crystal & space group & case & functional & result & lab value \\
\hline
Zr7TiO8Se8 & R3 & - & an optimally tuned hybrid with spin-orbit coupling & calculated electronic band gap 2.52 eV & - \\
NaCu2NbS4 & Pc & NM calculation & r2SCAN & ΔHf -0.91 eV atom⁻¹ & - \\
WMo7 & R-3m & - & r2SCAN & total magnetic moment per atom 0.00 μB/atom & - \\
Na3Pd20P6 & Fm-3m & - & r2SCAN & atomic volume 15.2 Å³/atom & - \\
Ni3In2Se2 shandite & - & - & r2SCAN & volumetric mass density 7.77 g cm⁻³; energy relative to competing phases 27 meV/atom; density of states at the Fermi level 0.51 per eV per atom & - \\
PbSc2S4 & Pnma & - & HSE06 & calculated minimum direct band gap 2.61 eV; calculated band gap in the presence of spin-orbit coupling 2.19 eV & - \\
olivine LiMnPO4 & - & - & r2SCAN+U & volumetric mass density 3.46 g cm⁻³; energy relative to competing phases -14 meV/atom & density = 3.34 g/cm³ (lithiophilite, printed as specific gravity) \\
sulvanite-type Cu3TaTe4 & - & neutral Te vacancy, Te-rich regime & r2SCAN+rVV10 & E_f 3.92 eV & - \\
CoBe3 & I4/mmm & - & r2SCAN & proportion of the equilibrium crystal habit covered by {001} faces 11.3 % & - \\
Ho8Cr7O28(SO4) & I222 & - & r2SCAN+U & volumetric mass density 5.98 g cm⁻³; energy relative to competing phases 8 meV/atom & - \\
dolomite-type MgSn(BO3)2 & - & - & HSE06 & Nv*K* (electrons, HSE06) 1.1; minimum eigenvalue of the electron effective mass tensor at the HSE06 level 0.57 m0; HSE06 electron effective mass along the heaviest direction 1.37 m0; minimum same-k energy spacing from the lowest conduction band to the next near the conduction band minimum in HSE06 2.71 eV; assured n-type complexity factor calculated with the HSE06 hybrid functional 1.1; assured DOS mass md* for electrons from HSE06 0.74 m0 & - \\
BiIrSe & P213 & - & r2SCAN+rVV10 & E_form of the lowest-energy stoichiometric antisite pair 4.41 eV & - \\
Zn8Sn15GeO40 & Cm & - & r2SCANh & calculated band gap in the presence of spin-orbit coupling 2.61 eV; volumetric mass density 6.13 g cm⁻³; energy relative to competing phases 96 meV/atom & - \\
Y6TcBi2 & P-62m & - & r2SCAN & total magnetic moment per atom 0.00 μB/atom & - \\
Nb8Fe & Fmmm & - & r2SCAN & mean E_vac for a set of vacancies 2.35 eV & - \\
V2FeGe (110) & P42/mmc & - & r2SCAN & specific surface energy 2.10 J m-2 & - \\
Ag6Au7 & R-3m & - & r2SCAN+rVV10 & ΔHf 0.03 eV atom⁻¹ & - \\
SrAg4Ga2 & I4/mmm & - & r2SCAN+rVV10 & ΔHf -0.15 eV atom⁻¹ & - \\
Bi2Ga4S9 & P21/m & - & r2SCAN+rVV10 & atomic volume 21.0 Å³/atom & - \\
rock-salt PbTe & Fm-3m & - & HSE06+D3 & atomic volume 32.6 Å³/atom & volume = 33.73 Å³/atom (diffraction) \\
Fe5Ge & P-3m1 & - & r2SCAN & shear modulus 47 GPa; Young's modulus 129 GPa & - \\
SrIn2S4 & Imma & - & a fit to the RPA's screening (on r2SCAN's bands) & inverse screening radius 1.21 Å⁻¹ & - \\
Mg3ZnTe4 & Pmm2 & - & r2SCAN+rVV10 & ionisation energy of a hydrogen-like donor 45.3 meV; orbit radius of a donor electron in the hydrogenic model 20.0 Å; ε_static (point-charge screening) 8.0 & - \\
Mg31RuC48 & Cm & - & r2SCAN & volumetric mass density 2.76 g cm⁻³; energy relative to competing phases 147 meV/atom; E_coh per atom 5.17 eV atom⁻¹ & - \\
Ge2As2Te5 & P-3m1 & - & r2SCAN+rVV10 & elongation of the crystal's equilibrium form 1; flatness of the equilibrium crystal habit 1.87; surface area fraction of the dominant form on the equilibrium crystal shape 47 %; mean specific surface energy of the Wulff polyhedron 0.27 J m-2; ΔEf (5 nm particle) 0.060 eV atom⁻¹; Wulff shape sphericity Ψ 0.85 & - \\
WMn2P12 & C2/c & - & the study of doping limits (r2SCAN, against HSE06's band edges) & n-type doping limit (E_CBM − EF) -1.17 eV; p-type pinning energy relative to the VBM -0.64 eV & - \\
CsCuO & Cmcm & - & r2SCAN & shear modulus 7 GPa; Young's modulus 20 GPa & - \\
Ta2V3Si & P63/mmc & (11-20) surface & PBEsol & electron work function 3.84 eV & - \\
Ba2MgAsP & C2/m & - & r2SCAN & volumetric mass density 4.33 g cm⁻³; energy relative to competing phases 0 meV/atom; E_coh per atom 3.64 eV atom⁻¹ & - \\
Be7Cd8ZnSi16As32 & I-4 & - & r2SCANh & calculated band gap in the presence of spin-orbit coupling 1.82 eV; volumetric mass density 4.69 g cm⁻³; energy relative to competing phases 41 meV/atom & - \\
Ni4PdPt3 (112) & P4/mmm & - & RPBE & RPBE adsorption energy of H -0.35 eV & - \\
ZnBeSe2 (110) & I-42d & - & r2SCAN+rVV10 & specific surface energy 0.62 J m-2 & - \\